Within DFT-PBEsol, tetragonal NiSe [P4_2/mmc, No. 131] is found to have a volume of 18.1 Å³/atom. In experiments on NiSe (P63/mmc), the volume is 15.51 Å³/atom (diffraction).
Within DFT-PBE, NiAs-type CrTe is found to have a volume of 23.3 Å³/atom. Measurements on it find a volume of 21.31 Å³/atom (diffraction).
Within DFT (LDA), cubic PtSi [F-43m, No. 216] is found to have a volume of 19.1 Å³/atom. When PtSi (Pnma) is measured, the volume is 14.95 Å³/atom (diffraction).
Within SevenNet-l3i5 (machine-learned potential), tetragonal ordered PbS0.5Te0.5 [P4/mmm, No. 123] is found to have a volume of 31.5 Å³/atom.
orthorhombic TaSiCSn [Pmm2, No. 25] was studied in DFT-PBE, where its volume equals 17.1 Å³/atom.
cubic CuKH3 [Pm-3m, No. 221] was studied in DFT-r2SCAN, where its volume equals 10.1 Å³/atom.
GeBiSbTe4 [I-4m2] was studied in DFT-PBE, where its volume equals 33.5 Å³/atom.
Within CHGNet 0.3.0 (machine-learned potential), PtIrGeSi [Pmn21] (+1% uniaxial strain along [010]) is found to have a volume of 15.8 Å³/atom.
Within vdW-DF2, trigonal ordered Cd0.5Zn0.5O [P3m1, No. 156] is found to have a volume of 15.5 Å³/atom.
Within DFT-PBE, Ba2ZrVS6 [P-3m1] is found to have a volume of 24.1 Å³/atom.
trigonal Ga3B3N4P2 [P3m1, No. 156] (under 4.5 GPa) was studied in rev-vdW-DF2, where its volume equals 11.0 Å³/atom.
monoclinic ordered PtGe0.5Si0.5 [P2_1/m, No. 11] was studied in optB86b-vdW, where its volume equals 16.0 Å³/atom.
hexagonal Pb2Ca [P6_3/mmc, No. 194] (biaxial ε∥ = -2%, (0001) plane) was studied in revPBE, where its volume equals 33.6 Å³/atom.
Ge7Si [P3m1] was studied in DFT-PBEsol, where its volume equals 22.5 Å³/atom.
FeAu7 [I4/mmm] (-2% uniaxial strain along [110]) was studied in PET-OMat-S (machine-learned potential), where its volume equals 17.4 Å³/atom.
Within MACE-MPA-0 (machine-learned potential), tetragonal GeBiSbSe4 [I-4m2, No. 119] is found to have a volume of 27.6 Å³/atom.
FeB4 [Pnnm] (at 2.5 GPa) was studied in RPBE, where its volume equals 7.2 Å³/atom. In experiments on FeB4 (Pnnm) at ambient pressure, the volume is 7.28 Å³/atom (diffraction).
trigonal Mo3HfN4 [P-3m1, No. 164] (biaxial ε∥ = -4.5%, (0001) plane) was studied in DFT-r2SCAN, where its volume equals 9.7 Å³/atom.
Within SevenNet-l3i5 (machine-learned potential), tetragonal ZnCd2SSe2 [I-4m2, No. 119] is found to have a volume of 26.5 Å³/atom.
Within DFT-PBEsol, monoclinic Ti3NbSi3Ge [Pm, No. 6] is found to have a volume of 14.8 Å³/atom.
hexagonal GaN [P6_3/mmc, No. 194] was studied in DFT-PBE, where its volume equals 10.0 Å³/atom. In the lab, GaN (P63mc) shows a volume of 11.52 Å³/atom (diffraction).
Within DFT-PBE, cubic ScAs [F-43m, No. 216] is found to have a volume of 28.6 Å³/atom. As measured, ScAs (Fm-3m) has a volume of 20.39 Å³/atom (diffraction).
Ga3O4 [Fd-3m] was studied in DFT-PBE, where its volume equals 11.4 Å³/atom.
Within GFN1-xTB (tight binding), monoclinic PbSi2N4 [Pm, No. 6] (under 10 GPa) is found to have a volume of 11.8 Å³/atom.
Within PET-MAD-S 1.6 (machine-learned potential), tetragonal Pb2SbBr [P4/mmm, No. 123] is found to have a volume of 33.3 Å³/atom.
Within DFT-PBE, orthorhombic ordered Ge0.5Si0.5O2 [Cmmm, No. 65] ([100] axis strained uniaxially by +1.2%) is found to have a volume of 9.0 Å³/atom.
monoclinic Nb2HfN3 [P2/m, No. 10] was studied in PET-OMat-S (machine-learned potential), where its volume equals 11.3 Å³/atom.
Within DFT-PBEsol, tetragonal Ti2CaBaO6 [P4/mmm, No. 123] ([001] axis strained uniaxially by -1%) is found to have a volume of 11.9 Å³/atom.
Within DFT-r2SCAN, rutile MgF2 [P42/mnm] (at 2.5 GPa) is found to have a volume of 10.5 Å³/atom. In the lab, MgF2 (P42/mnm) at ambient pressure shows a volume of 10.73 Å³/atom (diffraction).
orthorhombic Zr2SrBaO6 [Imm2, No. 44] was studied in DFT-r2SCAN, where its volume equals 14.4 Å³/atom.
AlB3N4 [P-6m2] (at 4 GPa) was studied in GFN1-xTB (tight binding), where its volume equals 10.0 Å³/atom.
Within PBE+D3(BJ), tetragonal Cu2MgSe2 [P-4m2, No. 115] ([100] axis strained uniaxially by +1%) is found to have a volume of 19.4 Å³/atom.